First-principles data

MgZn3O4 (space group Cm, #8), biaxially strained by +4.5% in the (001) plane; CHGNet 0.3.0+D3(BJ) (machine-learned potential); strain-induced change in total energy 19.82 meV atom⁻¹; average of the two in-plane principal stresses (tension taken as positive) 5.734 GPa
K2NiF4-type Sr2RuO4, biaxially strained by +1% in the (100) plane; DFT (PBE); lattice constant c 13.01 Å; mass per unit volume 5.763 g/cc; mean nearest-neighbour distance 2.139 Å; shortest O nearest-neighbour distance 1.923 Å; maximum first-shell bond length around oxygen 2.106 Å; strain along the (100) plane normal -0.869 %; vs experiment: unstrained Sr2RuO4 (I4/mmm): a = 3.87, c = 12.74 Å; unstrained Sr2RuO4 (K2NiF4 type, I4/mmm): density 5.911 g/cm³
cubic CsCdCl3 (space group Pm-3m, #221), biaxially strained by -1.5% in the (001) plane; SevenNet-l3i5+D3(BJ) (machine-learned potential); volume 28.7 A^3/atom; vs experiment: unstrained CsCdCl3 (Pm-3m): volume 28.12 Å³/atom (diffraction)
In3GaSe3S (space group P3m1, #156), biaxially strained by -1.5% in the (0001) plane; PBE+D3(BJ); strain along the (0001) plane normal 0.910 %
In7AlP6As2 (space group Pm); RPBE; reciprocal of the direction-averaged inverse hole effective mass 0.169 m_0
HfSi2 (space group Immm); DFT (PBE); volume 16.1 A^3/atom; vs experiment: HfSi2 (Cmcm): volume 16.23 Å³/atom (diffraction)
Cs2CuNbSe4 (space group Fddd, #70), +3% axial strain in the [001] direction; DFT (PBEsol); volume 33.1 A^3/atom; vs experiment: unstrained Cs2CuNbSe4 (Fddd): volume 33.39 Å³/atom (293 K, diffraction)
SrSiSb (space group R3, #146); AM05; density of states within about 0.4 eV of the Fermi energy 0.441 states/eV per atom
TiWRh2 (space group P4/mmm, #123), biaxially strained by +1.6% in the (001) plane; CHGNet 0.3.0 (machine-learned potential); volume 15.1 A^3/atom
ZrSnS4, nanosheet, with the lattice vectors of TiSnS4; HSE06 hybrid DFT (remark: doubtful: the step to a band edge, which was taken from another method's bands, may not hold here); VBM depth below vacuum 6.81 eV
Al2PCl (space group P-6m2, #187); HSE06 hybrid DFT; computed E_g 0.00 eV
W3Mo5N8 (space group Cm, #8); r2SCAN meta-GGA; computed E_g 0.00 eV
CuAlSiSe4 (space group I-4, #82), biaxially strained by +1.5% in the (001) plane; DFT (PBE); strain-induced change in total energy 2.019 meV atom⁻¹; average of the two in-plane principal stresses (tension taken as positive) 0.881 GPa
RuNb4VN6 (space group P3m1, #156); DFT (PBEsol); computed E_g 0.00 eV
In3AuSn (space group Cm); DFT (PBE); density of states within about 0.2 eV of the Fermi energy 0.465 states/eV per atom
InPS4 (space group I-4), +3% uniaxial strain along [100], other dimensions held; DFT (PBE); electron effective mass 0.45 m_0
spinel Al2CdSe4; PET-OMat-S (machine-learned potential); E_f -0.76 eV per atom
HfWN2 (space group P4/mmm, #123); DFT (PBEsol); density of states within about 0.2 eV of the Fermi energy 0.502 states/eV per atom; ⟨v_F⟩ 6.196 10⁵ m/s
Sc2InGaO6 (space group P-3m1, #164); DFT (PBE); electron effective mass 0.29 m_0
double perovskite LiLa2RuO6, biaxially strained by -0.75% in the (010) plane; PET-OMat-S (machine-learned potential); volume 12.5 A^3/atom; vs experiment: unstrained LiLa2RuO6 (P21/c): volume 12.20 Å³/atom (diffraction)
CuMnO2 (space group P4/mmm), at 3 GPa; DFT (PBE); volume 10.2 A^3/atom; vs experiment: CuMnO2 (C2/m) at ambient pressure: volume 11.38 Å³/atom (diffraction)
NiO (space group P42/mnm, #136), with the lattice vectors of ZnO; DFT (PBE); density of states within about 0.2 eV of the Fermi energy 0.870 states/eV per atom; DOS spin polarization near E_F -80.84 %; maximum local spin moment 1.520 μ_B; vs experiment: unstrained NiO (Fm-3m): ordered moment 1.8 μB (for Ni, antiferromagnetic)
GeSi5C5Sn (space group R3), -1% biaxial strain in the (0001) plane; MS2; reciprocal of the direction-averaged inverse hole effective mass 0.608 m_0; strain-induced change in total energy 4.083 meV atom⁻¹; average of the two in-plane principal stresses (tension taken as positive) -5.004 GPa
Ga6P2AsSb3 (space group Pm); r2SCAN meta-GGA; volume 24.8 A^3/atom
PtNiCu4Ga4 (space group P4mm, #99); DFT (PBEsol); lattice parameter along the a axis 3.121 Å; lattice constant c 13.45 Å; mass per unit volume 9.973 g/cc; mean nearest-neighbour distance 2.526 Å
CaCuP (space group P63/mmc, #194); DFT (PBE) (remark: doubtful: it includes the strain energy of another functional's geometry); E_f -0.86 eV per atom
SiGeO4 (space group P21/c), +2.25% biaxial strain in the (001) plane; r2SCAN meta-GGA; reciprocal of the direction-averaged inverse hole effective mass 1.355 m_0; strain-induced change in total energy 12.48 meV atom⁻¹; average of the two in-plane principal stresses (tension taken as positive) 10.37 GPa
W3MoTe8 (space group Pm, #6), +1.5% axial strain in the [001] direction; PBE+D3(BJ); lattice parameter along the a axis 6.268 Å; b 3.479 Å; lattice constant c 13.67 Å; mass per unit volume 9.296 g/cc; mean nearest-neighbour distance 2.744 Å; shortest Te nearest-neighbour distance 2.710 Å
Gd2CuO4 (space group I4/mmm, #139); WC; maximum local spin moment 6.885 μ_B
GeSc2SeTe3 (space group Imm2, #44), -1.6% axial strain in the [010] direction; DFT (PBEsol) (remark: doubtful: the gap is so narrow that the bands may be crossed or inverted); computed smallest direct gap 0.080 eV
Pb3Sn2Se2Te3 (space group I4mm, #107), +3% axial strain in the [110] direction; PET-MAD-S 1.6 (machine-learned potential); strain-induced change in total energy 6.613 meV atom⁻¹; uniaxial stress σ (positive in tension) 2.428 GPa
Al3PAs2 (space group Imm2, #44); PET-OMAD-S (machine-learned potential); Hill-averaged shear modulus G_H 37.45 GPa; Young's modulus E in the Hill approximation 95.79 GPa; Poisson's ratio (Voigt–Reuss–Hill average) 0.279; hardness (Vickers, empirical estimate) 5.655 GPa; v_L (polycrystal) 6.093 km/s; polycrystalline transverse sound velocity 3.375 km/s